Computed values

| Compound | Symmetry | System | Method | Result | measured |
|---|---|---|---|---|---|
| trigonal Ge2As2Te5 | #164 | biaxial ε_∥ = +4.5%, (0001) plane | rev-vdW-DF2 | lattice constant a 4.337 Å; lattice constant c 15.89 Å; density 5.987 g/cm³; mean distance to the nearest neighbour 2.970 Å; shortest distance from Te to its first shell of neighbours 2.908 Å; longest distance from Te to its first shell of neighbours 3.078 Å | unstrained Ge2As2Te5 (trigonal, P-3m1): a = 4.084, c = 17.01 Å, density 6.3 g/cm³ (X-ray density) |
| trigonal Ge4SnC3 | #156 | - | PBE | lattice constant a 3.514 Å; lattice constant c 12.12 Å; density 5.704 g/cm³; mean distance to the nearest neighbour 1.997 Å; shortest distance from Sn to its first shell of neighbours 2.184 Å; longest distance from Sn to its first shell of neighbours 2.184 Å | - |
| hexagonal HfSi | #194 | under an applied pressure of 1.5 GPa | PBE | lattice constant a 3.718 Å; lattice constant c 6.643 Å; density 8.626 g/cm³; mean distance to the nearest neighbour 2.714 Å; shortest distance from Hf to its first shell of neighbours 2.714 Å; longest distance from Hf to its first shell of neighbours 2.714 Å | HfSi (Pnma) at ambient pressure: density 10.28 g/cm³ (X-ray) |
| 2H-GaS | - | - | PBE+D3(BJ) | lattice constant a 3.591 Å; lattice constant c 15.45 Å; density 3.920 g/cm³; mean distance to the nearest neighbour 2.341 Å; shortest distance from S to its first shell of neighbours 2.341 Å; longest distance from S to its first shell of neighbours 2.341 Å | a = 3.59, c = 15.49 Å (hexagonal, layered), density 3.75 g/cm³ (hexagonal) |
| HfZr5N6 | C2/m | +1.5% biaxial strain in the (010) plane | r2SCAN | lattice constant a 17.08 Å; lattice constant b 3.199 Å; lattice constant c 5.691 Å; density 8.143 g/cm³; mean distance to the nearest neighbour 2.278 Å; shortest distance from Hf to its first shell of neighbours 2.249 Å | - |
| Ca3GdRh20Sb6 | R3m | - | PBE+U | lattice constant a 5.313 Å; lattice constant c 64.94 Å | - |
| perovskite CaHfO3 | - | biaxial ε_∥ = +1%, (100) plane | LDA | lattice constant a 5.623 Å; lattice constant b 7.928 Å; lattice constant c 5.528 Å; density 7.185 g/cm³; mean distance to the nearest neighbour 2.112 Å; shortest distance from Hf to its first shell of neighbours 2.057 Å | CaHfO3 (Pnma): a = 5.733, b = 7.98, c = 5.57 Å (powder, X-ray diffraction, on the paper's own axes) |
| monoclinic Ga3AlP3As | #8 | - | PBEsol | lattice constant a 12.90 Å; lattice constant b 3.891 Å; lattice constant c 6.735 Å; density 4.032 g/cm³; mean distance to the nearest neighbour 2.365 Å; β of the conventional cell 100.1 ° | - |
| L12 PdAu3 | - | - | PBEsol | lattice constant a 4.028 Å; density 17.72 g/cm³; mean distance to the nearest neighbour 2.848 Å; shortest distance from Pd to its first shell of neighbours 2.848 Å; longest distance from Pd to its first shell of neighbours 2.848 Å | - |
| Al2Ga2P2AsSb | Cm | -1% biaxial strain in the (100) plane | PBEsol | lattice constant a 13.39 Å; lattice constant b 3.976 Å; lattice constant c 6.878 Å; density 4.163 g/cm³; mean distance to the nearest neighbour 2.400 Å; shortest distance from As to its first shell of neighbours 2.404 Å | - |
| In7AlN8 | P-42m | - | r2SCAN | lattice constant a 4.921 Å; lattice constant c 9.832 Å; density 6.575 g/cm³; mean distance to the nearest neighbour 2.082 Å | - |
| GeSeO4 | P2/m | at 7.5 GPa | PBEsol | lattice constant a 4.574 Å; lattice constant b 2.968 Å; lattice constant c 4.541 Å; density 5.808 g/cm³; mean distance to the nearest neighbour 1.912 Å; mean distance from the Ge site to its 6 nearest neighbours 1.901 Å | - |